Relaxed structures from a DFT study of B on O's site in ZrO2 (P42/nmc)

They can include metastable forms and reference structures, such as a clean host or a free molecule. Learned potentials proposed many of the starting structures, and made any amorphous part.

A periodic cell (BO39Zr20, charge -1), relaxed in r2SCAN with forces of up to 0.26 eV/Å left:
60
Lattice="3.6008 7.2017 -5.2272 3.6008 7.2017 5.2272 7.2017 -3.6008 -5.2272" pbc="T T T"
O 9.83 2.608 -8.084
O 8.097 4.508 -7.583
Zr 6.266 4.503 -6.521
Zr 9.906 4.54 -6.52
O 6.392 2.71 -5.461
O 9.959 2.699 -5.519
O 6.446 6.258 -5.511
O 10.087 6.384 -5.536
O 8.146 0.854 -4.951
O 8.25 4.508 -4.961
O 8.173 8.1 -4.957
O 4.587 4.437 -4.898
O 12.023 8.272 -4.89
Zr 8.015 -1.233 -4.105
Zr 8.043 6.3 -3.964
Zr 11.743 6.366 -3.988
Zr 8.09 2.632 -3.904
Zr 4.454 2.677 -3.881
Zr 7.978 9.875 -3.874
Zr 11.599 9.967 -3.829
Zr 4.497 6.184 -3.71
O 9.873 6.314 -2.956
O 6.298 -0.883 -2.883
O 6.249 2.669 -2.874
O 9.922 2.732 -2.913
O 2.69 2.759 -2.847
O 6.346 6.318 -2.823
O 6.212 9.905 -2.837
O 9.85 9.924 -2.833
O 4.469 0.873 -2.374
O 8.005 4.461 -2.4
O 4.488 8.046 -2.345
O 11.63 8.059 -2.332
O 8.076 8.153 -2.342
O 8.091 11.658 -2.315
O 8.109 1.126 -2.239
O 4.498 4.472 -2.23
Zr 9.891 4.698 -1.535
Zr 6.239 0.942 -1.37
Zr 2.574 0.854 -1.334
Zr 2.622 4.475 -1.253
Zr 6.314 4.46 -1.252
Zr 6.278 8.133 -1.295
Zr 9.866 8.174 -1.295
Zr 6.308 11.783 -1.302
O 6.995 13.718 -0.418
O 6.295 6.276 -0.251
O 9.768 6.412 -0.31
O 6.292 9.94 -0.259
O 2.692 2.614 -0.236
O 6.352 2.676 -0.223
B 0.499 0.54 0.06
O 8.148 4.458 0.235
O 4.534 8.12 0.195
O 4.463 4.46 0.327
O 8.03 8.133 0.27
Zr 4.494 6.322 1.252
Zr 8.113 6.296 1.299
O 6.271 6.263 2.342
O 4.519 8.17 2.669

A periodic cell (BO39Zr20, charge +3), relaxed in r2SCAN with forces of up to 0.19 eV/Å left:
60
Lattice="3.6008 7.2017 -5.2272 3.6008 7.2017 5.2272 7.2017 -3.6008 -5.2272" pbc="T T T"
O 9.744 2.498 -7.981
O 8.066 4.527 -7.623
Zr 6.266 4.624 -6.453
Zr 9.893 4.595 -6.521
B 8.088 -1.088 -6.392
O 6.887 -1.11 -5.563
O 6.321 2.754 -5.481
O 10.04 6.368 -5.494
O 9.878 2.759 -5.436
O 13.747 10.044 -5.369
O 6.05 6.422 -5.343
O 8.061 4.651 -5.071
O 8.054 8.175 -5.059
O 4.488 4.409 -4.956
O 8.101 1.015 -4.862
O 11.936 8.156 -4.784
Zr 4.56 2.543 -3.96
Zr 8.077 2.852 -3.983
Zr 11.748 6.264 -3.974
Zr 11.696 10.113 -4.012
Zr 8.022 6.396 -3.879
Zr 4.438 6.089 -3.758
Zr 8.12 -0.687 -3.678
Zr 8.369 9.903 -3.747
O 6.267 -0.94 -2.878
O 2.841 2.543 -2.898
O 6.295 2.603 -2.85
O 9.775 6.161 -2.927
O 6.359 9.849 -2.869
O 9.944 2.768 -2.824
O 6.282 6.312 -2.767
O 10.156 9.504 -2.765
O 4.586 0.781 -2.452
O 7.936 4.444 -2.488
O 4.432 8.045 -2.531
O 4.502 4.53 -2.359
O 8.095 8.094 -2.373
O 8.12 11.615 -2.346
O 8.168 0.851 -2.225
O 11.698 7.349 -2.002
Zr 9.702 4.397 -1.496
Zr 2.912 0.857 -1.362
Zr 6.219 8.077 -1.39
Zr 6.31 0.916 -1.331
Zr 2.685 4.596 -1.256
Zr 6.273 4.486 -1.225
Zr 9.837 8.111 -1.223
Zr 6.37 11.698 -1.156
O 2.087 2.497 -0.312
O 6.326 9.816 -0.263
O 6.393 2.662 -0.209
O 6.217 6.297 -0.189
O 8.277 4.648 0.037
O 4.211 4.263 0.145
O 8.285 7.919 0.205
O 4.487 8.045 0.276
Zr 4.508 6.048 1.207
Zr 7.869 6.192 1.407
O 6.127 6.48 2.528
O 4.503 8.493 3.238

A periodic cell (BO39Zr20, charge +2, atomic moments summing to 0.7 μB), relaxed in r2SCAN with forces of up to 0.28 eV/Å left:
60
Lattice="3.6008 7.2017 -5.2272 3.6008 7.2017 5.2272 7.2017 -3.6008 -5.2272" pbc="T T T"
O 9.834 2.79 -8.144
O 8.087 4.54 -7.572
Zr 9.953 4.562 -6.538
Zr 6.358 4.416 -6.431
O 5.737 6.378 -5.696
O 9.889 2.749 -5.525
O 6.3 2.629 -5.436
O 9.97 6.392 -5.421
O 7.909 7.932 -5.121
O 11.975 8.309 -5.059
O 8.121 0.914 -4.981
O 7.973 4.615 -5
O 4.542 4.402 -4.852
Zr 11.725 6.504 -4.036
Zr 8.093 9.706 -4.04
Zr 8.156 -1.013 -3.912
Zr 4.485 2.632 -3.946
Zr 8.064 2.718 -3.944
Zr 8.306 6.318 -3.802
Zr 4.492 6.358 -3.803
Zr 11.504 9.937 -3.743
O 9.773 2.864 -2.952
O 6.369 6.498 -3.013
O 6.316 -0.926 -2.805
O 2.633 2.613 -2.833
O 6.305 2.751 -2.821
O 6.455 9.997 -2.802
O 9.688 10.233 -2.778
O 10.09 6.103 -2.727
O 4.615 0.944 -2.456
O 8.116 0.888 -2.395
O 7.983 4.648 -2.364
O 8.254 8.066 -2.421
O 11.657 8.181 -2.384
O 4.452 4.565 -2.268
O 4.557 8.182 -2.299
Zr 6.353 0.904 -1.388
Zr 2.843 0.979 -1.414
Zr 6.422 8.025 -1.363
Zr 6.223 4.419 -1.277
Zr 9.73 4.533 -1.318
Zr 6.259 11.581 -1.302
Zr 2.654 4.533 -1.243
Zr 9.969 8.002 -1.176
O 6.199 6.259 -0.353
O 6.877 13.55 -0.45
O 6.239 2.635 -0.195
O 2.596 2.666 -0.227
O 6.304 9.842 -0.227
O 10.044 6.244 -0.15
O 8.157 4.408 0.212
O 8.121 8.012 0.169
O 4.413 4.443 0.37
O 4.421 8.176 0.369
Zr 4.483 6.342 1.22
Zr 8.161 6.234 1.329
O 6.396 6.466 2.202
O 4.502 5.143 3.131
O 4.491 7.631 3.192
B 4.502 6.373 3.959

A periodic cell (BO39Zr20, charge +1), relaxed in r2SCAN with forces of up to 0.17 eV/Å left:
60
Lattice="3.6008 7.2017 -5.2272 3.6008 7.2017 5.2272 7.2017 -3.6008 -5.2272" pbc="T T T"
O 9.732 2.488 -7.971
O 7.975 4.391 -7.694
Zr 9.727 4.665 -6.516
B 8.102 -1.109 -6.361
Zr 6.307 4.841 -6.355
O 6.309 2.766 -5.557
O 6.897 -1.144 -5.541
O 9.88 2.75 -5.438
O 10.119 6.395 -5.425
O 13.729 10.072 -5.362
O 5.888 6.593 -5.21
O 8.075 8.286 -5.101
O 4.497 4.463 -4.953
O 8.06 4.599 -5.013
O 8.068 0.991 -4.837
O 12.102 8.119 -4.748
Zr 11.726 10.081 -4.066
Zr 4.546 2.532 -4.048
Zr 8.049 2.811 -3.957
Zr 8.041 6.464 -3.972
Zr 11.764 6.265 -3.941
Zr 8.129 -0.703 -3.65
Zr 4.436 6.124 -3.704
Zr 8.423 9.925 -3.73
O 6.223 -0.964 -2.863
O 6.279 2.573 -2.912
O 2.868 2.673 -2.871
O 9.757 6.147 -2.923
O 10.206 9.329 -2.895
O 6.367 9.885 -2.866
O 9.933 2.708 -2.795
O 6.328 6.339 -2.748
O 4.532 0.882 -2.619
O 7.936 4.392 -2.474
O 4.411 8.069 -2.493
O 8.089 8.126 -2.411
O 4.541 4.578 -2.326
O 8.189 11.605 -2.342
O 8.131 0.8 -2.179
O 11.692 7.329 -1.966
Zr 9.697 4.407 -1.503
Zr 2.943 0.821 -1.366
Zr 6.175 0.844 -1.393
Zr 6.221 8.043 -1.389
Zr 2.713 4.565 -1.293
Zr 6.301 4.47 -1.179
Zr 9.846 8.122 -1.245
Zr 6.385 11.694 -1.163
O 2.092 2.483 -0.285
O 6.481 2.61 -0.283
O 6.405 9.786 -0.272
O 6.197 6.296 -0.173
O 8.283 4.681 0.027
O 4.213 4.24 0.131
O 8.283 7.871 0.146
O 4.536 8.044 0.361
Zr 4.467 6.039 1.182
Zr 7.827 6.176 1.458
O 6.052 6.457 2.533
O 4.521 8.494 3.239

A periodic cell (BO39Zr20, charge +2, atomic moments summing to 0.7 μB), relaxed in r2SCAN with forces of up to 0.17 eV/Å left:
60
Lattice="3.6008 7.2017 -5.2272 3.6008 7.2017 5.2272 7.2017 -3.6008 -5.2272" pbc="T T T"
O 9.737 2.471 -7.979
O 8.046 4.447 -7.672
Zr 9.835 4.614 -6.516
B 8.094 -1.103 -6.378
Zr 6.29 4.788 -6.399
O 6.89 -1.13 -5.551
O 6.331 2.779 -5.514
O 10.065 6.381 -5.473
O 9.879 2.742 -5.444
O 13.72 10.056 -5.361
O 5.91 6.541 -5.242
O 8.078 4.648 -5.053
O 8.077 8.206 -5.074
O 4.485 4.436 -4.96
O 8.078 1.001 -4.846
O 12.003 8.136 -4.771
Zr 4.554 2.545 -3.991
Zr 8.055 2.845 -3.992
Zr 11.758 6.266 -3.964
Zr 11.714 10.102 -4.038
Zr 8.037 6.426 -3.891
Zr 8.123 -0.703 -3.666
Zr 4.434 6.101 -3.726
Zr 8.397 9.907 -3.736
O 6.238 -0.954 -2.858
O 2.849 2.608 -2.882
O 6.303 2.586 -2.884
O 9.775 6.137 -2.935
O 6.363 9.838 -2.879
O 9.932 2.735 -2.81
O 10.181 9.407 -2.838
O 6.302 6.324 -2.74
O 4.573 0.841 -2.522
O 7.935 4.431 -2.495
O 4.417 8.05 -2.512
O 4.529 4.532 -2.353
O 8.101 8.099 -2.377
O 8.147 11.608 -2.353
O 8.157 0.807 -2.199
O 11.689 7.336 -1.985
Zr 9.698 4.4 -1.504
Zr 2.927 0.826 -1.36
Zr 6.262 0.902 -1.359
Zr 6.222 8.065 -1.386
Zr 2.704 4.563 -1.285
Zr 6.29 4.491 -1.203
Zr 9.858 8.141 -1.215
Zr 6.384 11.705 -1.156
O 2.089 2.49 -0.301
O 6.361 9.803 -0.264
O 6.436 2.648 -0.247
O 6.203 6.304 -0.176
O 8.275 4.673 0.021
O 4.218 4.244 0.131
O 8.289 7.907 0.187
O 4.489 8.048 0.298
Zr 4.479 6.035 1.189
Zr 7.85 6.186 1.432
O 6.078 6.475 2.517
O 4.512 8.489 3.239

A periodic cell (BO95Zr48, charge +3), relaxed in r2SCAN:
144
Lattice="0 -7.2017 10.4544 7.2017 -10.8025 0 7.2017 10.8025 0" pbc="T T T"
O 8.104 -2.594 0.207
O 4.384 1.028 0.186
O 11.863 0.959 0.215
O 4.177 4.376 0.174
O 8.322 4.561 0.154
O 4.846 -6.423 0.321
O 8.082 -6.108 0.296
O 11.865 -2.632 0.281
O 4.381 -2.545 0.295
O 8.14 0.971 0.284
O 8.193 7.93 0.285
Zr 11.783 -4.611 1.276
Zr 4.472 -4.44 1.314
Zr 8.142 -4.342 1.316
Zr 11.716 -0.913 1.348
Zr 4.49 -0.768 1.296
Zr 8.012 2.867 1.319
Zr 0.921 -1.132 1.403
Zr 8.095 -0.808 1.356
Zr 11.569 2.698 1.421
Zr 4.724 2.809 1.43
Zr 7.95 6.169 1.405
Zr 8.127 -7.847 1.514
O 6.261 -8.051 2.342
O 9.987 -8.002 2.316
O 2.641 -4.462 2.305
O 9.921 -0.88 2.337
O 6.34 -4.523 2.352
O 9.929 -4.51 2.353
O 2.753 -0.922 2.391
O 6.253 -0.923 2.355
O 13.505 -0.847 2.386
O 9.807 2.705 2.427
O 6.257 6.516 2.46
O 8.137 -9.849 2.587
O 6.399 2.542 2.561
O 4.511 0.921 2.844
O 4.425 -6.276 2.861
O 8.108 -6.319 2.931
O 4.513 -2.814 2.891
O 8.114 -2.662 2.851
O 0.898 -2.587 2.949
O 11.685 -2.583 2.914
O 8.1 0.722 2.948
O 11.679 0.955 2.859
O 4.568 4.53 2.878
O 8.077 4.538 2.931
Zr 6.316 -9.881 3.836
Zr 2.699 0.899 3.825
Zr 6.227 -6.272 3.895
Zr 9.96 -6.283 3.928
Zr 2.732 -2.728 3.936
Zr 6.305 -2.731 3.892
Zr 9.914 -2.703 3.908
Zr 9.892 0.834 3.938
Zr 2.685 -6.343 3.986
Zr 13.457 -2.702 3.979
Zr 6.291 0.834 3.971
Zr 6.305 4.447 4.023
O 6.251 -8.071 4.923
O 9.981 -8.108 4.917
O 2.579 -4.526 4.948
O 6.356 -11.641 4.977
O 6.299 -4.501 4.988
O 9.945 -4.489 4.979
O 13.611 -4.532 4.988
O 6.269 -0.989 5.01
O 2.644 -0.862 4.951
O 9.96 -0.94 4.989
O 9.909 2.628 5.016
O 6.301 2.636 5.065
O 8.102 -9.815 5.286
O 4.463 -6.295 5.45
O 4.549 -9.938 5.487
O 8.145 -6.291 5.482
O 11.731 -6.315 5.462
O 4.416 -2.722 5.487
O 8.125 -2.729 5.464
O 11.8 -2.715 5.511
O 4.509 0.84 5.481
O 8.095 0.816 5.492
O 8.116 4.395 5.627
O 0.889 -2.689 5.657
Zr 8.102 -11.567 6.378
Zr 11.675 -8.15 6.495
Zr 4.547 -8.124 6.479
Zr 8.121 -8.08 6.466
Zr 0.894 -4.548 6.497
Zr 4.566 -4.502 6.531
Zr 8.112 -4.502 6.513
Zr 11.673 -4.506 6.537
Zr 8.118 2.528 6.531
Zr 8.096 -0.984 6.558
Zr 4.514 -0.942 6.557
Zr 11.748 -0.914 6.565
O 9.861 -8.264 7.505
O 6.369 -8.191 7.529
O 13.389 -4.775 7.535
O 6.425 -11.926 7.609
O 9.807 -11.937 7.576
O 2.711 -7.99 7.615
O 2.839 -4.645 7.556
O 6.347 -4.517 7.619
O 9.879 -4.465 7.614
O 9.909 -0.919 7.574
O 6.318 -0.827 7.608
O 6.321 2.771 7.638
O 8.106 -9.994 8.023
O 4.687 -6.405 8.019
O 11.518 -6.44 8.041
O 4.532 -9.93 8.098
O 8.149 -6.342 8.09
O 4.563 -2.692 8.099
O 8.073 -2.672 8.071
O 11.736 -2.745 8.121
O 4.498 0.876 8.11
O 8.144 0.95 8.13
O 8.075 -14.242 8.436
O 0.915 -5.945 8.495
Zr 2.956 -6.384 9.04
Zr 13.265 -6.414 9.042
Zr 6.342 -9.789 9.127
Zr 9.89 -9.802 9.128
Zr 6.404 -6.254 9.137
Zr 9.884 -2.694 9.077
Zr 2.76 -2.574 9.144
Zr 2.739 -9.931 9.23
Zr 9.856 -6.221 9.225
Zr 6.324 -2.705 9.224
Zr 6.318 0.904 9.182
B 8.097 -15.487 9.278
Zr 6.24 -13.35 9.254
O 6.896 -15.506 10.119
O 2.098 -4.681 10.107
O 10.261 -0.955 10.109
O 9.953 -11.586 10.172
O 6.21 -11.545 10.195
O 2.459 -7.979 10.249
O 6.271 -8.017 10.191
O 9.973 -8.044 10.19
O 10.03 -4.463 10.248
O 6.254 -0.91 10.216
O 6.622 2.776 10.238
O 6.323 -4.519 10.257

A periodic cell (BO39Zr20, charge +3), relaxed in HSE06 with forces of up to 0.16 eV/Å left:
60
Lattice="3.6008 7.2017 -5.2272 3.6008 7.2017 5.2272 7.2017 -3.6008 -5.2272" pbc="T T T"
O 9.746 2.495 -7.992
O 8.069 4.534 -7.614
Zr 6.267 4.62 -6.458
Zr 9.895 4.598 -6.519
B 8.088 -1.079 -6.391
O 6.895 -1.1 -5.575
O 6.318 2.758 -5.491
O 9.877 2.762 -5.452
O 10.044 6.367 -5.507
O 6.05 6.415 -5.359
O 13.751 10.035 -5.379
O 8.06 4.652 -5.061
O 8.046 8.174 -5.052
O 8.098 1.025 -4.85
O 4.484 4.404 -4.943
O 11.938 8.151 -4.773
Zr 4.56 2.537 -3.96
Zr 8.077 2.856 -3.98
Zr 11.748 6.263 -3.973
Zr 11.683 10.11 -4.007
Zr 8.025 6.398 -3.877
Zr 4.439 6.077 -3.755
Zr 8.366 9.909 -3.751
Zr 8.122 -0.674 -3.676
O 6.27 -0.943 -2.892
O 2.844 2.547 -2.907
O 6.294 2.594 -2.863
O 9.774 6.153 -2.937
O 6.356 9.843 -2.888
O 9.945 2.775 -2.83
O 6.283 6.316 -2.781
O 10.146 9.495 -2.773
O 7.941 4.432 -2.469
O 4.432 8.044 -2.525
O 4.578 0.778 -2.437
O 8.097 8.091 -2.36
O 4.509 4.542 -2.341
O 8.118 11.612 -2.331
O 8.168 0.837 -2.209
O 11.697 7.356 -1.998
Zr 9.71 4.396 -1.492
Zr 2.904 0.855 -1.362
Zr 6.22 8.078 -1.399
Zr 6.303 0.911 -1.337
Zr 2.692 4.604 -1.259
Zr 6.279 4.486 -1.211
Zr 9.835 8.121 -1.221
Zr 6.367 11.693 -1.145
O 2.075 2.506 -0.324
O 6.327 9.812 -0.276
O 6.395 2.657 -0.218
O 6.214 6.301 -0.2
O 8.29 4.644 0.048
O 4.194 4.268 0.153
O 8.292 7.915 0.213
O 4.49 8.048 0.292
Zr 4.516 6.045 1.204
Zr 7.868 6.189 1.408
O 6.129 6.486 2.52
O 4.505 8.504 3.244

A periodic cell (BO39Zr20, charge +3), relaxed in DD-RSH-CAM with forces of up to 0.35 eV/Å left:
60
Lattice="3.6008 7.2017 -5.2272 3.6008 7.2017 5.2272 7.2017 -3.6008 -5.2272" pbc="T T T"
O 9.739 2.489 -8.004
O 8.068 4.536 -7.605
Zr 6.265 4.621 -6.455
Zr 9.898 4.603 -6.519
B 8.089 -1.073 -6.39
O 6.899 -1.096 -5.589
O 6.317 2.76 -5.502
O 9.874 2.77 -5.466
O 10.045 6.37 -5.519
O 6.047 6.413 -5.371
O 13.754 10.031 -5.393
O 8.055 4.657 -5.049
O 8.043 8.175 -5.044
O 4.478 4.398 -4.924
O 8.102 1.033 -4.838
O 11.94 8.151 -4.765
Zr 4.557 2.528 -3.961
Zr 8.08 2.865 -3.978
Zr 11.748 6.262 -3.971
Zr 11.678 10.102 -4.009
Zr 8.03 6.402 -3.876
Zr 8.122 -0.669 -3.683
Zr 4.434 6.066 -3.747
Zr 8.363 9.909 -3.747
O 6.268 -0.941 -2.901
O 2.846 2.539 -2.918
O 6.295 2.584 -2.879
O 9.774 6.146 -2.95
O 6.359 9.835 -2.901
O 9.948 2.789 -2.846
O 6.287 6.32 -2.795
O 10.144 9.496 -2.782
O 7.934 4.427 -2.455
O 4.429 8.041 -2.506
O 4.582 0.775 -2.426
O 4.51 4.553 -2.32
O 8.094 8.087 -2.349
O 8.115 11.611 -2.319
O 8.174 0.824 -2.202
O 11.699 7.357 -1.994
Zr 9.704 4.394 -1.494
Zr 2.906 0.852 -1.366
Zr 6.215 8.078 -1.406
Zr 6.308 0.911 -1.342
Zr 2.693 4.61 -1.257
Zr 6.281 4.488 -1.208
Zr 9.838 8.125 -1.223
Zr 6.365 11.688 -1.132
O 2.071 2.507 -0.336
O 6.331 9.807 -0.288
O 6.394 2.656 -0.229
O 6.216 6.3 -0.209
O 8.291 4.64 0.062
O 4.186 4.274 0.174
O 8.306 7.913 0.226
O 4.49 8.047 0.304
Zr 4.518 6.056 1.201
Zr 7.872 6.19 1.412
O 6.13 6.486 2.51
O 4.504 8.513 3.248
